SnMgSb2O8 in C2/m by DFT-PBEsol (remark: doubtful) => reciprocal of the direction-averaged inverse hole effective mass 1.126 m₀
spinel Ga2ZnO4 by GLLB-SC => reciprocal of the direction-averaged inverse hole effective mass 1.543 m₀
C20H28Br2O4 in P21/c, P = 4 GPa by optB88-vdW => reciprocal of the direction-averaged inverse hole effective mass 3.459 m₀
Li10SiP2Se12 in P42mc, +1% strain applied along the [100] axis by DFT-PBEsol (remark: doubtful) => reciprocal of the direction-averaged inverse hole effective mass 1.707 m₀
B2Al5P7 in R3m, P = 8 GPa by DFT-PBEsol => reciprocal of the direction-averaged inverse hole effective mass 0.376 m₀
C4H12I2CuN20 in P4nc by r²SCAN+D3(BJ)-ATM => reciprocal of the direction-averaged inverse hole effective mass 1.043 m₀, largest single-site spin moment (m_max) 0.679 μ_B
C8H4N2S2 in P21/c by DFT (LDA) => reciprocal of the direction-averaged inverse hole effective mass 2.591 m₀
AlB3N4 in Amm2 by DFT-PBEsol (remark: doubtful) => reciprocal of the direction-averaged inverse hole effective mass 1.508 m₀
Pb3S2Te in P63mc by MGGAC => reciprocal of the direction-averaged inverse hole effective mass 0.535 m₀
KCsI2O6 in Pm, biaxial ε∥ = -0.75%, (001) plane by DFT-r2SCAN => reciprocal of the direction-averaged inverse hole effective mass 0.729 m₀, elastic strain energy 0.589 meV atom⁻¹, mean in-plane stress σ∥ (positive = tensile) -0.465 GPa
PbSrBa2S4 in P2/m by DFT-PBEsol (remark: doubtful) => reciprocal of the direction-averaged inverse hole effective mass 0.554 m₀
N in P-1, -0.75% strain applied along the [010] axis by GAM (remark: doubtful) => reciprocal of the direction-averaged inverse hole effective mass 5.098 m₀
CdNaI3 in R-3 by DFT-PBEsol (remark: doubtful) => reciprocal of the direction-averaged inverse hole effective mass 0.959 m₀
TlNaO in Pmmn by vdW-DF-C09 => reciprocal of the direction-averaged inverse hole effective mass 0.696 m₀
C6H16I2N2Pd in C2/c by r²SCAN-L (remark: doubtful) => reciprocal of the direction-averaged inverse hole effective mass 2.700 m₀
NbI5 in P-1, P = 2 GPa by r²SCAN+D3(BJ) => reciprocal of the direction-averaged inverse hole effective mass 0.536 m₀
Pb3O4 in Pbam by optB88-vdW => reciprocal of the direction-averaged inverse hole effective mass 0.547 m₀
PbHgS2 in P-4m2 by DFT-r2SCAN (remark: doubtful) => reciprocal of the direction-averaged inverse hole effective mass 1.010 m₀
WO3 in P-421m, +4.5% shear deformation between [110] and [001] by DFT-r2SCAN (remark: doubtful) => reciprocal of the direction-averaged inverse hole effective mass 1.658 m₀
In2Sc2Al3N7 in I4/mmm, biaxial ε∥ = +0.75%, (001) plane by DFT-r2SCAN => reciprocal of the direction-averaged inverse hole effective mass 0.582 m₀, elastic strain energy 1.230 meV atom⁻¹, mean in-plane stress σ∥ (positive = tensile) 2.675 GPa
In2AlB2N5 in Cm by DFT-r2SCAN => reciprocal of the direction-averaged inverse hole effective mass 1.078 m₀
beta-CuCNS in R3m by M11-L => reciprocal of the direction-averaged inverse hole effective mass 0.797 m₀
C8H6I4 in P-1, P = 4.5 GPa by r²SCAN+D3(BJ) => reciprocal of the direction-averaged inverse hole effective mass 0.811 m₀
Al2ZnO4 spinel in Fd-3m, +0.5% strain applied along the [110] axis by LAK (remark: doubtful) => reciprocal of the direction-averaged inverse hole effective mass 0.955 m₀
Hg3Pb2S4Se in Imm2 by DFT-PBEsol => reciprocal of the direction-averaged inverse hole effective mass 0.504 m₀
CO2 in Pbcn, P = 1.5 GPa by DFT (LDA) => reciprocal of the direction-averaged inverse hole effective mass 2.276 m₀
LiBGeS4 in C2 by DFT-r2SCAN (remark: doubtful) => reciprocal of the direction-averaged inverse hole effective mass 0.835 m₀
SrBaCl4 in P4/mmm, (110) in-plane biaxial strain of +2.4%, no out-of-plane cell relaxation by DFT (LDA) => reciprocal of the direction-averaged inverse hole effective mass 0.972 m₀, elastic strain energy 10.48 meV atom⁻¹, mean in-plane stress σ∥ (positive = tensile) 2.378 GPa
Ga3Al2As5 in I-4m2, +1.5% uniaxial strain along [100] by DFT-PBEsol => reciprocal of the direction-averaged inverse hole effective mass 0.133 m₀, elastic strain energy 1.634 meV atom⁻¹, uniaxial stress σ (positive in tension) 1.583 GPa
Bi2UO6 in P-3m1, (0001) in-plane biaxial strain of +3%, no out-of-plane cell relaxation by DFT-r2SCAN => reciprocal of the direction-averaged inverse hole effective mass 2.214 m₀, elastic strain energy 26.96 meV atom⁻¹, mean in-plane stress σ∥ (positive = tensile) 9.614 GPa
Bi2O2Se in I4/mmm, +0.75% shear strain between [001] and [100] by DFT-r2SCAN (remark: doubtful) => reciprocal of the direction-averaged inverse hole effective mass 0.513 m₀; vs measured: unstrained Bi2O2Se (I4/mmm): hole mass 0.3 m_e (single crystal, transverse, ARPES)
M'-TaYO4, +1.2% shear deformation between [010] and [001] by optB88-vdW => reciprocal of the direction-averaged inverse hole effective mass 1.984 m₀